We ran PET-MAD-S 1.6 (machine-learned potential) on Cd3HgZn2Te6 (P3m1) (pressure: 3 GPa) and found that its volume is 30.9 Å³/atom.
When CaCu2S2 (I4/mmm) is calculated with DFT (r2SCAN), the ρ_calc is 4.605 g/cm^3, the mean distance to the closest neighbouring atom is 2.517 Å, the cell length a is 3.657 Å, the lattice parameter c is 12.47 Å and the mean distance between the calcium site and the 8 closest atoms is 3.031 Å.
We ran DFT (r2SCAN) on VTaGe4 (Pmc21) (under uniaxial strain of +2% in the [001] direction) and found that its cell length a is 3.423 Å, its unit cell dimension b is 8.709 Å, its lattice parameter c is 6.510 Å, its ρ_calc is 8.941 g/cm^3, its mean distance to the closest neighbouring atom is 2.597 Å and its distance from tantalum to the closest atom in its first coordination shell is 2.672 Å.
When GaAlAsSb (P3m1) is calculated with DFT-PBE (remark: doubtful), the modulus of rigidity (Hill average) is 29.07 GPa, the polycrystalline Young's modulus (Hill) is 73.57 GPa, the elastic stiffness c11 is 90.15 GPa, the elastic stiffness c12 is 38.25 GPa, the elastic stiffness c13 is 23.93 GPa and the elastic stiffness c33 is 118.8 GPa.
We ran DFT (LDA) on a sheet of InS (uniaxial strain εyy = -0.75%, y in-plane and ⊥ shortest lattice vector) and found that its IP is 6.62 eV.
We ran hybrid DFT (HSE06) on CaSnZr2Se6 (P4/mmm) (remark: doubtful: the step to a band edge, which was taken from another method's bands, may not hold here) and found that its calculated minimum direct band gap is 0.822 eV.
We ran DFT-PBE on La2YAlO6 (Pm) and found that its average electron effective mass is 0.55 m_e.
We ran DFT-PBE on NiCo2S4 (Fd-3m) (+0.8% uniaxial strain along [110]) and found that its DOS near EF (about ±0.4 eV) is 0.537 states/eV per atom.
When GePb2O6 (C222) is calculated with DFT-PBE (remark: doubtful), the volume is 22.7 Å³/atom.
When YSc7N8 (P2/m) (-4.5% biaxial strain in the (001) plane) is calculated with revPBE, the volume is 11.2 Å³/atom.
When KScZr2O6 (Pmm2) is calculated with DFT (r2SCAN), the ΔHf is -3.33 eV atom⁻¹.
When ordered AlSe0.5S0.5 (P-6m2) (pressure: 1 GPa) is calculated with PBE+D3(BJ) (remark: without LO-TO splitting), the highest Γ-point phonon frequency is 490 cm⁻¹.
We ran DFT-PBE on a sheet of GaP (constrained to the GaAs lattice) (remark: without LO-TO splitting) and found that its highest Γ-point phonon frequency is 343 cm⁻¹.
We ran DFT-PBE on FeGeSi (Ima2) (+5.4% shear deformation between [001] and [100]) and found that its DOS near EF (about ±0.2 eV) is 0.438 states/eV per atom, its electron spin polarization in an energy window around EF is -25.81 %, its max. atomic spin moment ms is 1.138 μB, its E_strain is 8.434 meV per atom and its shearing stress (τ) is 3.757 GPa.
We ran PBE+U on Ba5Ni2CrO10 (I4/mmm) and found that its max. atomic spin moment ms is 2.560 μB.
When BaSrZr2O6 (Amm2) is calculated with DFT-PBEsol, the average electron effective mass is 0.58 m_e.
When Cu2Sc2S3Se (C2) (pressure: 1 GPa) is calculated with DFT-PBEsol, the average electron effective mass is 0.91 m_e.
We ran DFT (r2SCAN) on InAlS3 (P63/mmc) and found that its average electron effective mass is 0.19 m_e.
We ran MACE-MPA-0 (machine-learned potential) on NbN (I41md) and found that its modulus of rigidity (Hill average) is 161.8 GPa, its polycrystalline Young's modulus (Hill) is 421.3 GPa, its elastic stiffness c11 is 646.1 GPa, its elastic stiffness c12 is 225.6 GPa, its elastic stiffness c13 is 218.8 GPa and its elastic stiffness c33 is 578.5 GPa. When NbN (hexagonal epsilon, P63/mmc) is measured, the shear modulus is 201 GPa (ceramic, 300 K, ultrasonic measurements). When NbN (hexagonal) is measured, the Young's modulus is 480 GPa.
When Li3As (P63/mmc) is calculated with DFT-PBE, the volume is 16.1 Å³/atom. In experiments on Li3As (P63/mmc), the volume is 16.27 Å³/atom (diffraction).
When AgTaO3 (Pm-3m) (+4.5% biaxial strain in the (001) plane, other dimensions held) is calculated with GW (G0W0@PBE), the calculated minimum direct band gap is 3.294 eV.
We ran PET-OMAD-S (machine-learned potential) on PtPdTe2Se2 (Pm) and found that its volume is 21.6 Å³/atom.
When YAg3C (Pm-3m) is calculated with DFT-PBEsol, the ΔHf is 0.53 eV atom⁻¹.
When Sn2CdHgTe4 (Cm) is calculated with PET-OMat-S (machine-learned potential), the lowest optical-branch frequency at the BZ center (negative for an imaginary mode) is 24.91 cm⁻¹.